Simulation summary

* cubic Sr2TiRuO6 (Fm-3m): PBEsol bulk modulus 190 GPa
* orthorhombic Ag2SiSe3 (Cmc2_1): vdW-DF3-opt2 calculated smallest direct gap 0.605 eV
* elpasolite Cs2AgInCl6: r²SCAN+D3(BJ) energy of formation -1.7 eV per atom
* cubic Ag3VTe4 (P-43m): PBEsol energy of formation -0.1 eV per atom
* Nb2AlN (P63/mmc): r2SCAN energy of formation -0.8 eV per atom
* CuHg2GaTe4 (I-42m): PET-OMat-S (machine-learned potential) bulk modulus 39 GPa
* rhombohedral ordered Sn0.875Si0.125 (R3m), under biaxial strain of +1.5% in the (11-20) plane: r2SCAN lattice constant a 4.589 Å, lattice constant c 45.28 Å, density 5.247 g/cm³, mean distance to the nearest neighbour 2.764 Å, shortest distance from Si to its first shell of neighbours 2.633 Å, longest distance from Si to its first shell of neighbours 2.768 Å
* rhombohedral CdCN2 (R-3m): PBEsol highest zone-centre vibration of the computed cell 2042 cm⁻¹
* monoclinic KAgZn3O4 (Cm): HSE06 calculated band gap 1.8 eV
* scheelite-type CaMoO4 (I4_1/a), +2% biaxial strain in (001), no Poisson relaxation: r2SCAN (remark: without LO-TO splitting) top optical phonon 885 cm⁻¹ [lab value: unstrained CaMoO4 (I41/a): highest zone-centre phonon = 879 cm⁻¹ (spontaneous Raman)]
* hexagonal VO2 (P6_3/mmc): r²SCAN-L calculated band gap 0.0 eV [lab value: VO2 (P21/c): band gap = 0.6 eV (298 K)]
* trigonal RuRh2Ag (P3m1): r2SCAN energy of formation 0.2 eV per atom
* rhombohedral Y2MoAl3 (R-3m): rSCAN density of states within about 0.2 eV of the Fermi level 0.737 states/eV per atom
* InGaPSb (Pmn21): r2SCAN (remark: metallic, and in good metals electrons carry most of the heat; the lattice part leaves out scattering by electrons, so may be too high) lowest optical phonon at the zone centre (negative if imaginary) 35.52 cm⁻¹, mean lattice thermal conductivity at 300 K 11.86 W/(m K), mean lattice thermal conductivity at 300 K with a single isotope of each element 11.96 W/(m K)
* cubic TiNbCr4 (F-43m): r2SCAN (remark: without LO-TO splitting) top optical phonon 416 cm⁻¹
* tetragonal Sc2MnAgC (P4/mmm), +1% strain applied along the [001] axis: PBEsol volume 16 Å³ per atom
* monoclinic ordered Si1.5Sn0.25Ge0.25C (Cm): HSE06 density of states within about 0.4 eV of the Fermi level 0.070 states/eV per atom, energy of mixing from Si3C2Sn and Si3C2Ge in the P3m1 structure 2.389 meV/atom
* orthorhombic NbAuAl (Cmcm): MACE-MPA-0 (machine-learned potential) volume 17 Å³ per atom
* tetragonal CaCoSn (P4/nmm): HSE06 elastic constant C13 26.88 GPa, elastic constant C33 87.28 GPa, elastic constant C44 19.74 GPa, largest spin moment on one atom 1.950 μB, Poisson's ratio (Hill average) 0.254, longitudinal speed of sound in a polycrystal 4.253 km/s
* ZrSiO4 (I41/amd), -1% biaxial strain in the (110) plane: r2SCAN lattice constant a 6.630 Å, lattice constant c 5.936 Å, density 4.667 g/cm³, mean distance to the nearest neighbour 1.706 Å, shortest distance from O to its first shell of neighbours 1.620 Å, longest distance from O to its first shell of neighbours 1.620 Å [lab value: unstrained ZrSiO4 (I41/amd): a = 6.61, c = 5.986 Å (diffraction); unstrained ZrSiO4 (α, I41/amd): density = 4.7 g/cm³]
* trigonal ZrTiSnS6 (P3m1), -1% strain applied along the [11-20] axis: r²SCAN+D3(BJ) (remark: without LO-TO splitting) top optical phonon 378 cm⁻¹
* rhombohedral CaPdZnGa (R3m): r²SCAN+SOC volume 21 Å³ per atom
* tetragonal Al2GeTe (I-42d): optPBE-vdW (remark: without LO-TO splitting) top optical phonon 370 cm⁻¹
* rhombohedral KNbO3 (R-3): r2SCAN volume 15 Å³ per atom [lab value: KNbO3 (P4mm): volume = 12.98 Å³/atom (diffraction)]